| compound | symmetry | system | method | calculated band gap [eV] | lab value |
|---|---|---|---|---|---|
| W₃TaS₇Se | P3m1 | +4.5% shear strain between [1-100] and [0001] | r2SCAN | 0.00 | - |
| SnAlZn₆ | R3̄m | - | PBE | 0.00 | - |
| rocksalt cesium chloride | Fm3̄m | - | GW (G₀W₀@PBE) | 7.65 | CsCl (CsCl type, Pm-3m): band gap 8.3 eV (mostly low-temperature values) |
| HfZrS4 | - | sheet | PBEsol | 1.03 | - |
| Ge₃Si₃N₈ | Pm | - | PBEsol | 3.29 | - |
| Re₃WSe₅Te₃ | P3m1 | - | HSE06 | 0.00 | - |
| MgZnAl4O8 | F-43m | - | PBE0@PBE | 7.12 | - |
| GeSi₃O₈ | Cmmm | - | PBEsol | 3.44 | - |
| PbSc2ZrO6 | P4/mmm | - | PBE0 | 2.53 | - |
| Zn3SSe2 | P3m1 | +1% uniaxial strain along [1-100] | GW (G₀W₀@PBE) | 2.34 | - |
| 1T-SnSSe | - | -1% biaxial strain in the (0001) plane | r2SCAN+D3(BJ) | 1.06 | SnSSe (alloy, P-3m1): band gap 1.59 eV (nanostructure, diffuse reflectance) |
| SnSi₃O₈ | Pmm2 | - | HSE06 | 5.01 | - |